Simulation summary

We ran r2SCAN+rVV10 on Ba₂CaInTe₅ (Cmc2₁, No. 36) and found that its electric field gradient (EFG) V_zz at calcium nuclei is 0.68 ×10²¹ V/m², its η of the EFG at Ca is 0.04, its absolute value of the nuclear quadrupole coupling constant of calcium is 0.673 MHz, its highest ν_NQR(Ca) is 0.144 MHz, its electric field gradient (EFG) V_zz at indium nuclei is -6.19 ×10²¹ V/m² and its η of the EFG at In is 0.74.
When Pd7GaAs2Te2 (I4/mmm) is calculated with DFT-r2SCAN, the tellurium 5p density of states at the Fermi energy per eV per tellurium atom is 0.53.
When Ti4V2Al3C3 (C2/c) is calculated with DFT-r2SCAN, the imaginary part of the interband dielectric function at 0.5 eV is 37, the imaginary part of the interband dielectric function at 0.75 eV is 31, the imaginary part of the interband dielectric function at 1 eV is 29, the imaginary part of the interband dielectric function at 1.25 eV is 24, the imaginary part of the interband dielectric function at 1.5 eV is 20 and the imaginary part of the interband dielectric function at 2 eV is 17.
We ran DFT-r2SCAN on Mg₄Ag₃Ga (P4/mmm, No. 123) and found that its mean atomic volume is 18.1 Å³/atom.
We ran DFT-r2SCAN on SrMg₄Au₂ (P4₂/mnm, No. 136) and found that its formation enthalpy is -0.54 eV per atom.
We ran DFT-r2SCAN on BaRh₃In₂ (P6/mmm, No. 191) and found that its indium 5p occupation number per atom is 2.1 and its occupied In 5p band centre relative to E_F is -2.86 eV.
When SrCa₂F₇ (C2/m, No. 12) is calculated with DFT-r2SCAN, the absolute value of the nuclear quadrupole coupling constant of calcium is 1.06 MHz and the highest ν_NQR(Ca) is 0.228 MHz.
When C₂H₉N₄O₄PS (P-1, No. 2) is calculated with r2SCAN+rVV10, the oxygen 2p occupation number per atom is 5.0, the occupied O 2p band center relative to the valence band maximum is -3.93 eV, the nitrogen 2p occupation number per atom is 3.8, the occupied N 2p band center relative to the valence band maximum is -5.65 eV, the sulfur 3p occupation number per atom is 4.4 and the occupied S 3p band center relative to the valence band maximum is -1.13 eV.
We ran DFT-r2SCAN on Fe₃Rh₄In (P4/mmm, No. 123) and found that its magnetic moment per atom is 1.68 μB per atom.
We ran DFT-r2SCAN on Y₁₂Co₆Sb (Im-3, No. 204) and found that its yttrium 4d density of states at the Fermi energy per eV per yttrium atom is 0.52, its cobalt 3d density of states at the Fermi energy per eV per cobalt atom is 0.34, its antimony 5s density of states at the Fermi energy per eV per antimony atom is 0.006 and its antimony 5p density of states at the Fermi energy per eV per antimony atom is 0.093.
We ran DFT-r2SCAN on Na₂SbB₃O₈ (P2₁/c, No. 14) and found that its VB1–VB2 splitting is 0.00 eV.
When LaScPt₂Al (I-4m2, No. 119) is calculated with DFT-r2SCAN, the ħω_p is 3.64 eV, the √⟨v_F²⟩ is 3.64 ×10⁵ m/s, the bulk resistivity × electron mean free path is 14.8 ×10⁻¹⁶ Ω m², the lowest free-carrier plasma energy is 2.41 eV, the maximum plasma energy ħω_p is 4.12 eV and the ρλ along the most favorable axis is 11.6 ×10⁻¹⁶ Ω m².
We ran DFT-r2SCAN on ScHfNiCu (F-43m) and found that its average Bader volume per Sc atom is 10.7 Å³, its average Bader volume per Hf atom is 15.4 Å³, its average Bader volume per Ni atom is 20.0 Å³ and its average Bader volume per Cu atom is 18.8 Å³.
When Ni(NH₃)₂C₂O₄ (C2/c, No. 15) is calculated with r2SCAN+U+rVV10, the dE_g/dP is -123 meV/GPa, the calculated dE_g/d ln V is 3.33 eV, the calculated direct-gap volume deformation potential a_V is 3.11 eV, the log-log slope of magnetic moment versus volume is 0.00 and the bulk modulus is 27.0 GPa.
When Pd₄CuTe (Cmcm, No. 63) is calculated with DFT-r2SCAN, the average Bader volume per Pd atom is 15.7 Å³, the average Bader volume per Cu atom is 11.7 Å³ and the average Bader volume per Te atom is 18.8 Å³.
When K₄LaAc₃Se₈ (R-3m, No. 166) is calculated with r2SCAN+rVV10, the actinium 5f occupation number per atom is 0.4, the occupied Ac 5f band center relative to the valence band maximum is -1.59 eV, the selenium 4p occupation number per atom is 4.8 and the occupied Se 4p band center relative to the valence band maximum is -0.92 eV.
We ran DFT-r2SCAN on PdCuSi (P4/nmm) and found that its volume-normalised absorption cross-section of a small spherical particle in water over 400–700 nm is 23 μm²/μm³ and its volume-normalised absorption cross-section of a small spherical particle in water over 700–1350 nm is 4.5 μm²/μm³.
When K₃NdPm₂Te₆ (C2/m, No. 12) is calculated with r2SCAN+rVV10, the effective mass of holes in the b direction is 0.39 m_e, the hole effective mass along the a axis is 0.39 m_e and the effective mass of holes along c* is 2.0 m_e.
When CaScGa₃ (Cmcm, No. 63) is calculated with DFT-r2SCAN, the calcium 3d density of states at the Fermi energy per eV per calcium atom is 0.37, the scandium 3d density of states at the Fermi energy per eV per scandium atom is 1.15, the gallium 4s density of states at the Fermi energy per eV per gallium atom is 0.024 and the gallium 4p density of states at the Fermi energy per eV per gallium atom is 0.34.
When Mg₂Ag₂Sn (P4/mbm, No. 127) is calculated with DFT-r2SCAN, the silver 4d occupation number per atom is 9.9, the occupied Ag 4d band centre relative to E_F is -5.62 eV, the tin 5s occupation number per atom is 1.8, the occupied Sn 5s band centre relative to E_F is -7.16 eV, the tin 5p occupation number per atom is 3.4 and the occupied Sn 5p band centre relative to E_F is -3.02 eV.
We ran DFT-r2SCAN on Ti8FeAg3 (P4/mmm) and found that its formation enthalpy is -0.06 eV per atom.
When Rb2Y2NpO6 (C2/m) is calculated with r2SCAN+U, the absolute value of the spin moment μ_S at the Np site (SOC included) is 2.46 μB.
We ran DFT-r2SCAN on Hg₂Cd (I4/mmm, No. 139) and found that its real permittivity ε′ at 633 nm is -23 and its ε″(633 nm) is 14.
We ran DFT-r2SCAN on ZrTaN (P4/nmm) (remark: metallic, and in good metals electrons carry most of the heat) and found that its electron thermal conductivity k_e at 300 K (WF law) is 35 W m-1 K-1, its ratio of bulk to shear moduli (K/G) is 2.08, its longitudinal sound velocity v_L is 5.81 km/s, its shear wave velocity is 3.14 km/s, its average elastic wave velocity v_m is 3.51 km/s, its Debye temperature is 428 K and its κ_ph,min is 1.1 W m-1 K-1.
We ran DFT-r2SCAN on DyGa₃ (R-3m, No. 166) and found that its mean atomic volume is 18.9 Å³/atom. In experiments on DyGa3 (Pm-3m), the volume is 19.48 Å³/atom (diffraction).
We ran DFT-r2SCAN on La₂PtAu (Amm2, No. 38) and found that its gold 5d occupation number per atom is 9.5 and its occupied Au 5d band centre relative to E_F is -5.26 eV.
When FrMgNiF₆ (Imma, No. 74) is calculated with r2SCAN+U shifted to the HSE06 gap, the photon energy hν at the 1 per micron onset of direct absorption is 3.26 eV, the calculated absorption threshold measured from the band-gap energy is 0.14 eV, the photon energy hν at the 10 per micron onset of direct absorption is 5.24 eV, the absorption coefficient at 589 nm from direct transitions is 0.00 per μm and the photovoltaic efficiency limit of a 0.5 μm film from direct optical transitions is 1.2 %.
We ran DFT-r2SCAN on Cu₂Au₆Sn (C2/m, No. 12) (remark: metallic, and in good metals electrons carry most of the heat) and found that its ratio of bulk to shear moduli (K/G) is 6.89, its longitudinal sound velocity v_L is 2.89 km/s, its shear wave velocity is 1.01 km/s, its average elastic wave velocity v_m is 1.15 km/s, its Debye temperature is 133 K and its κ_ph,min is 0.41 W m-1 K-1.
When MgNiTi(PO₄)₃ (R3c, No. 161) is calculated with r2SCAN+U, the oxygen 2p occupation number per atom is 5.0 and the occupied O 2p band centre relative to E_F is -3.37 eV.
When KNa2BaFeTi3Si4O18 (P1) is calculated with r2SCAN+U, the hole effective mass along the a axis is 5.4 m_e.
We ran r2SCAN+rVV10 on SbAs3Se6 (P21/m) and found that its ratio of bulk to shear moduli (K/G) is 2.40, its longitudinal sound velocity v_L is 2.81 km/s, its shear wave velocity is 1.46 km/s, its average elastic wave velocity v_m is 1.63 km/s, its Debye temperature is 164 K and its κ_ph,min is 0.37 W m-1 K-1.
We ran r2SCAN+U+rVV10 on Cs₂CdCrBr₆ (I4/mmm, No. 139) and found that its VB effective density of states at 300 K is 4.6e+19 cm⁻³, its valence-band separation E_v1 − E_v2 within the VBM spin channel is 1.07 eV and its energy offset to the valence-band maximum of the other spin channel is 1.43 eV.